cubic Ba2CrNbO6 (Fm-3m), -0.8% uniaxial strain along [111] by HSE06 hybrid DFT (remark: not the ground state) => calculated electronic band gap 3.23 eV
BaBiS3 (Pm-3m) by MACE-MPA-0 (machine-learned potential) => Hill-averaged shear modulus GH 17.15 GPa, Hill-averaged Young's modulus 46.18 GPa, stiffness matrix element C11 105.8 GPa, stiffness matrix element C12 22.41 GPa, stiffness matrix element C44 8.53 GPa, isotropic Poisson ratio (VRH) 0.347
monoclinic ZrTi2VC4 (C2/m) by AM05 (remark: doubtful: it includes the strain energy of another functional's geometry) => formation energy per atom -0.70 eV per atom
FeMnPt3Ni (P4mm), at 6 GPa by PET-OMat-S (machine-learned potential) (remark: not the ground state) => cell volume per atom 12.9 Å^3/atom
tetragonal ScFe2Ga4 (I4/mmm), at 2 GPa by GGA-PBEsol => D(E) averaged from about 0.2 eV below to about 0.2 eV above EF 0.606 states/eV per atom, spin polarisation of the electronic states near the Fermi level -8.18 %, largest on-site spin moment 1.715 Bohr magnetons, magnetocrystalline anisotropy energy (positive for an easy axis) -0.089 meV atom⁻¹, magnetocrystalline anisotropy constant K (K > 0 for an easy axis) -1.026 MJ/m³, mL (most magnetic element) 0.043 Bohr magnetons
tetragonal Ti3Mo4 (I4/mmm), +1.6% biaxial strain in the (001) plane by GGA-PBEsol => cell volume per atom 15.8 Å^3/atom
cubic HgS (Pm-3m) by mBEEF => D(E) averaged from about 0.2 eV below to about 0.2 eV above EF 1.003 states/eV per atom, ⟨vF⟩ 3.937 10⁵ m/s
triclinic C4H8N10O8 (P-1), at 6 GPa by HSE06+D3(BJ) => calculated lowest direct bandgap 3.694 eV, hole effective mass (harmonic mean over directions) 2.950 m_0
triclinic Mg4SiGe3P2As6 (P1) by r2SCAN meta-GGA => hole effective mass (harmonic mean over directions) 0.251 m_0
orthorhombic MnFeSn (Pnma) by vdW-DF => magnetic moment 1.92 μ_B/atom
monoclinic Zr4PSe5 (C2/m) by HSE06 hybrid DFT => D(E) averaged from about 0.2 eV below to about 0.2 eV above EF 0.227 states/eV per atom
C5H5NS3 (P-1) by HISS => calculated electronic band gap 2.47 eV
orthorhombic Fe6Pt5Ni (Immm) by SevenNet-0 (machine-learned potential) => wavenumber of the lowest-lying optical phonon at the Brillouin zone centre (negative if imaginary) 14.78 cm^-1
tetragonal Cs3RuO4 (I4/mmm) by PET-OMat-S (machine-learned potential) => stiffness matrix element C44 3.70 GPa, isotropic Poisson ratio (VRH) 0.356, longitudinal sound speed in the polycrystalline material 2.885 km/s, aggregate shear-wave velocity VS 1.363 km/s, Debye temperature ΘD from the average sound velocity 158.4 K
monoclinic V3Te2Se2 (C2/m), spins alternating (010) planes by HSE06 hybrid DFT => magnetic moment 0.00 μ_B/atom
orthorhombic V5Ge (Cmmm) by GGA-PBEsol => cell volume per atom 13.1 Å^3/atom
monoclinic BaScAgSe3 (P2_1/m), +1.6% biaxial strain in the (001) plane, other dimensions held by SCAN0 => calculated lowest direct bandgap 2.568 eV
In6N4PAs (P3m1), at 4 GPa by r2SCAN meta-GGA => relative volume variation -3.692 %
tetragonal BaYMn4P4 (P4/mmm), at 3 GPa by PBEsol+DMFT => largest screened d-shell local moment in the paramagnetic phase 1.741 Bohr magnetons, instantaneous d-shell moment (maximum over sites) 2.489 Bohr magnetons
Cr5Ge3C (P63/mcm), -3.6% uniaxial strain along [0001], other dimensions held by GGA-PBEsol (remark: doubtful) => strain energy Es 14.83 meV atom⁻¹
cubic perovskite BaZrO3, -3% biaxial strain in the (110) plane by r2SCAN meta-GGA => cell volume per atom 14.3 Å^3/atom [experiment: unstrained BaZrO3 (Pm-3m): volume = 14.73 Å³/atom (diffraction)]
monoclinic C3H4I2O2 (P2_1/c), at 1.5 GPa by GLLB-SC => calculated electronic band gap 4.11 eV
CoRhNi10 (I4/mmm), +2.25% shear strain between [001] and [110] by MACE-MPA-0 (machine-learned potential) => strain energy Es 2.444 meV atom⁻¹, stress in shear 3.090 GPa
Zr2AuGa3 (R-3m), +1.2% biaxial strain in the (11-20) plane by r2SCAN meta-GGA => out-of-plane strain ε⊥ for the (11-20) orientation -0.826 %
rhombohedral NiTiO3 (R32) by PBEsol+DMFT (remark: not the ground state) => calculated electronic band gap 2.85 eV
monoclinic Ba2Au6Tl5In (Pm) by PET-MAD-S 1.6 (machine-learned potential) => cell volume per atom 26.3 Å^3/atom
triclinic V3Mn2ReCo3Pt3 (P-1), +1.5% biaxial strain in the (100) plane by optPBE-vdW (remark: doubtful) => D(E) averaged from about 0.4 eV below to about 0.4 eV above EF 0.867 states/eV per atom, spin polarisation of the electronic states near the Fermi level -3.62 %, largest on-site spin moment 2.275 Bohr magnetons
tetragonal YFeCd5 (P4/mmm), +0.8% biaxial strain in the (110) plane by r2SCAN meta-GGA (remark: not the ground state) => D(E) averaged from about 0.4 eV below to about 0.4 eV above EF 0.626 states/eV per atom, largest on-site spin moment 2.863 Bohr magnetons
tetragonal V2CoIrSi2 (P-4m2), on the lattice of Nb2CoIrSi2 by mBJ => calculated electronic band gap 0.67 eV
orthorhombic FeCo3B2 (Fmm2) by r2SCAN meta-GGA => cell volume per atom 8.7 Å^3/atom
trigonal Ru7IrNi2 (P3m1) by optB86b-vdW => calculated electronic band gap 0.00 eV
orthorhombic BaAg2SiO3Se (Cmm2) by GGA-PBEsol (remark: without LO-TO splitting) => highest Γ-point phonon frequency 930 cm^-1